DFT results

GaS, sheet; HSE06@PBE; calculated energy gap: 3.5 eV
cesium strontium vanadium oxide Cs₂SrV₄O₁₂ [P4/mmm], under an applied pressure of 6 GPa; hybrid DFT (HSE06); calculated energy gap: 4.2 eV
TiAlBaLaO₆ [F4̄3m], with the lattice vectors of LaPbAlTiO₆; DFT (r2SCAN); calculated energy gap: 3.3 eV
barium strontium niobium oxide Ba₃SrNb₂O₉ [P6₃/mmc]; HSE06@PBE; calculated energy gap: 5.3 eV
ordered Ta₀.₂₅Nb₀.₇₅O₂ [Pmmm]; DFT-LDA; calculated energy gap: 0.0 eV
calcium lead fluoride Ca₃PbF₈ [Cmmm]; DFT (PBEsol); calculated energy gap: 5.0 eV
zirconium platinum sulfide ZrPtS₄ [P2/m], under biaxial strain of -1.6% in the (100) plane; hybrid DFT (HSE06); calculated energy gap: 1.2 eV
TiNbRu₄Al₂ intermetallic [P4/mmm], under biaxial strain of +2% in the (001) plane; LAK; calculated energy gap: 0.0 eV
gallium nitride; revPBE; calculated energy gap: 1.7 eV [experiment: band gap = 3.34 eV]
ordered In₀.₅Ga₀.₅As₀.₅Sb₀.₅ [Pmm2], under biaxial strain of -1.6% in the (100) plane; r2SCAN+rVV10 (remark: doubtful: so small a gap may close between the k-points); calculated energy gap: 0.1 eV
GeSi3 [P-4m2], +1.2% biaxial strain in the (100) plane; hybrid DFT (HSE06); calculated energy gap: 0.9 eV
aluminum bismuth oxide AlBiO₃ [R3c], with the lattice vectors of ScBiO₃; DFT (PBEsol); calculated energy gap: 2.8 eV
Ba2LaTaO6 [Pmm2]; DFT (PBE); calculated energy gap: 3.1 eV
Ga2AlN3 [P3m1], +3% biaxial strain in the (0001) plane; DFT (r2SCAN); calculated energy gap: 2.5 eV [experiment: Ga2AlN3 (alloy, P63mc): band gap = 4.09 eV (film, photoluminescence peak)]
CSi3 [P3m1], -0.5% biaxial strain in the (0001) plane; r2SCAN+rVV10; calculated energy gap: 0.0 eV
RhNi₂Cu intermetallic [Cmmm]; DFT-LDA; calculated energy gap: 0.0 eV
gallium aluminum phosphide Ga₂AlP₃ [P3m1], (0001) in-plane biaxial strain of +2.4%, no out-of-plane cell relaxation; PBE+D4; calculated energy gap: 1.4 eV
rutile germanium dioxide [P4₂/mnm], under an applied pressure of 16 GPa; HSE06@PBE; calculated energy gap: 4.6 eV [experiment: GeO2 (rutile, P42/mnm) at ambient pressure: band gap = 4.6 eV]
InAlN2 [P3m1], at 6 GPa; GW (G₀W₀@LDA); calculated energy gap: 2.0 eV [experiment: Al0.5In0.5N (alloy, wurtzite, P63mc): optical gap = 2.56 eV (film, sputtered on sapphire, degenerate n-type 10^20-10^21 cm-3, Burstein-Moss shifted)]
AlIn₂Sb₂As [P3m1]; PBE0 (remark: doubtful: the run may have ended in a false, metastable or unconverged electronic or spin state); calculated energy gap: 0.5 eV
rutile hafnium oxide; DFT (r2SCAN); calculated energy gap: 4.5 eV [experiment: HfO2 (amorphous): band gap = 5.7 eV (electron energy loss spectroscopy)]
GaBP2 [P-4m2], on the lattice of AlBP2; rSCAN; calculated energy gap: 0.6 eV
In2NiSn [P4/mmm]; WC; calculated energy gap: 0.0 eV
tin tungsten oxide SnWO₅ [Pmn2₁]; DFT (PBEsol); calculated energy gap: 0.7 eV
ordered Mg₀.₆Cd₀.₄O [Immm], with the lattice vectors of Mg₃Zn₂O₅; DFT (PBE); calculated energy gap: 1.8 eV
ordered Sc₀.₅In₀.₅N [R3̄m]; DFT (r2SCAN); calculated energy gap: 1.4 eV
Hf3Ge2SiN8 [Pm]; HSE06@PBE; calculated energy gap: 3.3 eV
cadmium zinc selenide Cd₅ZnSe₆ [C2/m]; DFT (r2SCAN); calculated energy gap: 0.4 eV
ordered InTe₀.₂₅S₀.₂₅Se₀.₅, 2D slab; HSE06@PBE; calculated energy gap: 2.0 eV
Ge5Si9 [C2], +1.6% biaxial strain in the (001) plane; HSE06@PBE; calculated energy gap: 0.9 eV
vanadyl arsenate [P1̄]; r2SCANh; calculated energy gap: 2.5 eV
aluminum gallium phosphide Al₅GaP₆ [P31m]; hybrid DFT (HSE06); calculated energy gap: 2.5 eV